Calculated properties

compound	symmetry	system	measured	functional	remark	result
YAgSe2 (yttrium silver selenide)	C2/m	+0.5% biaxial strain in the (010) plane	-	HSE12	-	theoretical minimum direct band gap 2.977 eV
FrGaO2 (francium gallium oxide)	I-42d	-3.6% biaxial strain in the (001) plane, other dimensions held	-	HSE12	-	theoretical minimum direct band gap 5.494 eV
Mg2ZrO4 (magnesium zirconium oxide)	C2/m	-	-	r2SCANh	-	theoretical minimum direct band gap 5.329 eV
BaBi2O4	C2/m	at 6 GPa	-	B1WC	-	theoretical minimum direct band gap 3.554 eV
Zn5S2Se3	Imm2	-1.2% uniaxial strain along [010]	ZnS0.4Se0.6 (alloy, F-43m): band gap 2.83 eV (film, optical transmittance)	HSE06	-	theoretical minimum direct band gap 2.723 eV
CsCl2 (cesium chloride)	C2/m	-	-	HSE06	-	theoretical minimum direct band gap 4.109 eV
Zn2SeTe	I-42d	-	ZnSe0.5Te0.5 (alloy, F-43m): band gap 2.12 eV	r2SCANh	-	theoretical minimum direct band gap 2.309 eV
Na2AgCl3 (sodium silver chloride)	Immm	-1% biaxial strain in the (001) plane	-	HSE06	-	theoretical minimum direct band gap 4.567 eV; elastic strain energy 0.677 meV/atom; half-trace of the in-plane stress tensor (compression negative) -0.487 GPa
K5H4F	R-3m	+3.6% shear strain between [0001] and [11-20]	-	r2SCAN	-	theoretical minimum direct band gap 4.109 eV
Rb2PdF2I2	Pmm2	-	-	HSE06	-	theoretical minimum direct band gap 2.009 eV
NaAu3TiS4	P-43m	-	-	GW (G0W0@HSE06)	-	theoretical minimum direct band gap 1.741 eV
Zn3N2	C2/m	-	Zn3N2 (cubic, Ia-3): band gap 1.23 eV (film)	HSE06	doubtful	theoretical minimum direct band gap 0.705 eV
InGaN2 (indium gallium nitride)	P-4m2	+2% biaxial strain in the (100) plane	In0.5Ga0.5N (alloy, wurtzite, P63mc): band gap 1.75 eV (film, 295 K, optical absorption)	SCAN0	-	theoretical minimum direct band gap 1.952 eV
SrBiBS4	C2/m	-1.2% biaxial strain in the (100) plane	-	HSE06	-	theoretical minimum direct band gap 2.622 eV
ZrSi2C3	Imm2	-1.5% uniaxial strain along [010]	-	sX-LDA	-	theoretical minimum direct band gap 0.835 eV
CdHg2Se2Te	Imm2	-	-	HSE06	-	theoretical minimum direct band gap 0.264 eV
Hg3CdSe4 (mercury cadmium selenide)	R3m	-	-	CAM-B3LYP	-	theoretical minimum direct band gap 2.182 eV
alpha-cristobalite GeO2	P4_12_12	-	GeO2 (rutile, P42/mnm): band gap 4.68 eV	PBEsol0	-	theoretical minimum direct band gap 6.133 eV
CdSiP2	I-42d	at 0.5 GPa	CdSiP2 (chalcopyrite, I-42d) at ambient pressure: smallest direct gap 2.71 eV (90 K, thermoreflectance)	HSE06	-	theoretical minimum direct band gap 2.018 eV
Mg4ZnO5	I4/mmm	at 9 GPa	-	TASK	-	theoretical minimum direct band gap 6.045 eV
Pb2Sn2S3Se	R-3m	-	-	HSE06	-	theoretical minimum direct band gap 0.245 eV
SnGe3S4	Pm	-2.4% biaxial strain in the (001) plane	Ge0.75Sn0.25S (Pnma): smallest direct gap 1.43 eV (nanostructure, diffuse reflectance)	HSE06	-	theoretical minimum direct band gap 1.279 eV
K2TeCl4I2	I4/m	-	-	PBEsol	-	theoretical minimum direct band gap 2.241 eV
Al3PAsSb	C222_1	-	-	HSE06	-	theoretical minimum direct band gap 1.845 eV
Al2PAs	Pmc21	-	-	LDA	-	theoretical minimum direct band gap 1.670 eV
Sr4GeTeI2	P2/m	+3% uniaxial strain along [100], other dimensions held	-	r2SCAN-L	-	theoretical minimum direct band gap 0.382 eV
BaGeAs2O8	C2/m	+1% biaxial strain in the (001) plane	-	DD-r2SCANH	-	theoretical minimum direct band gap 7.086 eV
In3GaP4	P3m1	-	In0.75Ga0.25P (P63mc): band gap 1.6 eV (nanostructure, 10 K, photoluminescence assigned to band-to-band emission)	HSE06	-	theoretical minimum direct band gap 1.265 eV
Ga3AlNAs3	Pmm2	-	-	evGW@r2SCAN	-	theoretical minimum direct band gap 0.917 eV
CaCd2Sb2 (calcium cadmium antimonide)	P-3m1	at 8 GPa	-	PBEsol	-	theoretical minimum direct band gap 0.620 eV
RbCs2As (rubidium cesium arsenide)	Fm-3m	-	-	LDA	-	theoretical minimum direct band gap 0.899 eV
HfZrPtSe6 (hafnium zirconium platinum selenide)	P3m1	+0.5% biaxial strain in the (0001) plane	-	sX-LDA	doubtful: the gap is so narrow that the bands may be crossed or inverted	theoretical minimum direct band gap 1.031 eV